Computed values

According to PBE+D3(BJ), orthorhombic BiIr2NbS8 (space group No. 31) has a shear modulus (Hill average) of 24.33 GPa, a Young's modulus (Hill average) of 62.17 GPa and a Poisson's ratio (Hill average) of 0.278.

According to DFT-HSE06, orthorhombic SbBiO4 (space group No. 63) has a calculated smallest direct gap of 3.756 eV.

At the PBE+D3(BJ) level, tetragonal Ga4PAs3 (space group No. 115) (lattice fixed to that of Al4PAs3) shows a calculated band gap of 0.7 eV. When Ga4PAs3 (alloy, F-43m) is measured, the band gap is 1.72 eV (film, photoluminescence).

At the PBE+U level, K3Na3MnO4 (space group P63mc) shows a net magnetic moment of 0.0 μB per atom.

According to GFN1-xTB (tight binding), hexagonal NbSe2 (space group No. 194) has a volume of 18 Å³ per atom. As measured, NbSe2 (P63/mmc) has a volume of 21.44 Å³/atom (diffraction).

At the MACE-MPA-0 (machine-learned potential) level, GeSiO4 (space group Pmn21) (+1.6% biaxial strain in the (001) plane) shows a volume of 9 Å³ per atom.

At the Stillinger-Weber (force field) level, Cd2SeTe (space group P-4m2) shows an energy relative to the P3m1 structure of -6.38 meV/atom.

According to PET-MAD-S 1.6 (machine-learned potential), Al2NP (space group P3m1) (+1.2% biaxial strain in the (10-10) plane) has a lowest optical phonon at the zone centre (negative if imaginary) of 171.0 cm⁻¹.